At the r2SCAN+rVV10 level, monoclinic BaPTe3 (space group P2_1/c, No. 14) shows a formation energy of -0.86 eV atom⁻¹.
At the r2SCAN+rVV10 level, alpha-Hg2MoO4 (space group C2/c) shows a formation energy of -1.40 eV atom⁻¹.
According to r2SCAN+rVV10, beta-BaZn2As2 has a formation energy of -0.82 eV atom⁻¹.
At the r²SCAN level, trigonal RePt3B (space group P-3m1, No. 164) shows a formation energy of -0.16 eV atom⁻¹.
According to r²SCAN, orthorhombic Th3Cu4Ge4 (space group Immm, No. 71) has a formation energy of -0.57 eV atom⁻¹.
At the r²SCAN level, cubic NiRuAl2 (space group Fm-3m, No. 225) shows a formation energy of -0.73 eV atom⁻¹.
At the PBE level, tetragonal TlCu2S2 (space group I4/mmm, No. 139) shows a formation energy of -0.26 eV atom⁻¹.
As measured, Ta2N (P-31m) has a formation enthalpy of -270.7 kJ/mol, or -0.9352 eV/atom (298.15 K, combustion bomb calorimetry). At the r²SCAN level, beta-Ta2N shows a formation energy of -1.03 eV atom⁻¹.
At the r2SCAN+rVV10 level, trigonal PbAs2O6 (space group P-31m, No. 162) shows a formation energy of -1.45 eV atom⁻¹.
At the r2SCAN+rVV10 level, orthorhombic Cs2SnCl4 (space group Aea2, No. 41) shows a formation energy of -1.88 eV atom⁻¹.
According to r²SCAN, Zr2Pb (space group I4/mmm) has a formation energy of -0.31 eV atom⁻¹.
At the r²SCAN level, Ca2(CN2)Cl2 (space group C2/m) shows a formation energy of -1.78 eV atom⁻¹.
According to r²SCAN, K2Tl10U3O15 (space group C2/m) has a formation energy of -1.93 eV atom⁻¹.
According to r²SCAN, hexagonal Ni2ZrGa (space group P6_3/mmc, No. 194) has a formation energy of -0.61 eV atom⁻¹.
According to r2SCAN+rVV10, trigonal Rb3Sb2Cl9 (space group P-3m1, No. 164) has a formation energy of -1.65 eV atom⁻¹.
At the r2SCAN+rVV10 level, K2HoCl5 (space group Pnma) shows a formation energy of -2.56 eV atom⁻¹.
According to r²SCAN, monoclinic CsAlS2 (space group C2/c, No. 15) has a formation energy of -1.56 eV atom⁻¹.
In experiments on Ni3S4 (Fd-3m), the formation enthalpy is -301.2 kJ/mol (298 K). At the PBE level, trigonal Ni3S4 (space group P-3m1, No. 164) shows a formation energy of -0.30 eV atom⁻¹.
According to r2SCAN+rVV10, rhombohedral CsZr3TiN5 (space group R3m, No. 160) has a formation energy of -1.65 eV atom⁻¹.
At the PBE level, ZrOs (space group Pm-3m) shows a formation energy of -0.54 eV atom⁻¹.
According to r²SCAN, chalcopyrite CuAlS2 (space group I-42d, No. 122) has a formation energy of -0.97 eV atom⁻¹.
At the r2SCAN+rVV10 level, YSnI (space group Pmmn) shows a formation energy of -0.90 eV atom⁻¹.
According to r2SCAN+rVV10, rhombohedral Ca3Sn4Se7 (space group R3, No. 146) has a formation energy of -1.22 eV atom⁻¹.
According to r²SCAN, KB4O6Br (space group P3) has a formation energy of -2.38 eV atom⁻¹.
According to r²SCAN, tetragonal Cs3W2Co4As6 (space group I4/mmm, No. 139) has a formation energy of -0.33 eV atom⁻¹.
At the r²SCAN level, GdNi4Au (space group F-43m) shows a formation energy of -0.32 eV atom⁻¹.
At the r²SCAN level, monoclinic Rh2SnGe (space group P2_1/c, No. 14) shows a formation energy of -0.56 eV atom⁻¹.
According to r2SCAN+rVV10, tetragonal LaCoSb2 (space group P4/nmm, No. 129) has a formation energy of -0.74 eV atom⁻¹.
According to r2SCAN+rVV10, fluoroperovskite CsCaF3 (no spin) has a formation energy of -3.79 eV atom⁻¹.
According to PBE, tetragonal Cu2As (space group P4/nmm, No. 129) has a formation energy of 0.02 eV atom⁻¹.
According to r2SCAN+rVV10, tetragonal LiZnSbS4 (space group I-4, No. 82) has a formation energy of -0.66 eV atom⁻¹.
According to PBEsol, orthorhombic Ba2Pd2H (space group Amm2, No. 38) has a formation energy of -0.48 eV atom⁻¹.